Compound  Symmetry  Case  lab value  Functional  Remark  Result
Nb2Cu3Ag  P-6m2  -  -  rSCAN  -  average DOS within approximately ±0.4 eV of the Fermi level 0.361 states/eV per atom
Ge<sub>7</sub>Si  #8  +4.5% shear strain between [100] and [010]  -  PBEsol  -  frequency of the lowest Γ-point optical mode (negative values denote imaginary frequencies) 58.28 1/cm
TaGaAl<sub>2</sub>  #139  -  -  PBEsol  -  cell volume per atom 15.5 Å³ per atom
bismuth selenide bromide (BiSeBr)  #186  -  BiSeBr (Pnma): highest zone-centre phonon 180 cm⁻¹ (film, Raman)  rev-vdW-DF2  without LO-TO splitting  top zone-centre optical mode 185 1/cm
PoGa<sub>2</sub>Se<sub>4</sub>  #87  -  -  r2SCAN+D3(BJ)  without LO-TO splitting  top zone-centre optical mode 290 1/cm
CsLiZn<sub>2</sub>P<sub>2</sub>  #164  -  -  r2SCAN  -  formation enthalpy -0.56 eV per atom
PtSeBr<sub>2</sub>  #11  -  -  rev-vdW-DF2  -  cell volume per atom 25.6 Å³ per atom
V<sub>2</sub>InC  #194  -  -  PBEsol+DMFT  -  largest persistent d-electron local moment in the paramagnet 0.173 μ_B; instantaneous d-shell moment (maximum over sites) 1.822 μ_B; quasiparticle mass renormalisation 1.233
Mg<sub>6</sub>CdO<sub>7</sub>  #166  -  -  PBEsol  -  cell volume per atom 9.9 Å³ per atom
MgTiRhTl  F-43m  -  -  LDA  -  frequency of the lowest Γ-point optical mode (negative values denote imaginary frequencies) 150.2 1/cm; birefringence Δn (n<sub>e</sub> − n<sub>o</sub>) 0.000
AlB2-type niobium diboride  -  -  -  mBEEF  -  average DOS within approximately ±0.4 eV of the Fermi level 0.330 states/eV per atom
MgZnO<sub>2</sub>  #141  -  Mg0.5Zn0.5O (alloy): band gap 4.5 eV (film)  HSE06  -  calculated energy band gap 3.70 eV
Ti<sub>2</sub>RuSi<sub>2</sub>  #127  -  -  PBEsol  -  bulk modulus K 186 GPa
Ag<sub>2</sub>GeS<sub>3</sub>  #9  -  Ag2GeS3 (Cmc21): volume 22.06 Å³/atom (diffraction)  r2SCAN  -  cell volume per atom 22.2 Å³ per atom
V2AlC MAX phase  P63/mmc  -1% biaxial strain in the (11-20) plane  unstrained V2AlC (MAX phase, P63/mmc): band gap 0 eV (a metal, no gap)  LDA  -  calculated energy band gap 0.00 eV
Sr<sub>2</sub>Pd<sub>2</sub>SbAs  #12  -  -  PBEsol  -  cell volume per atom 24.8 Å³ per atom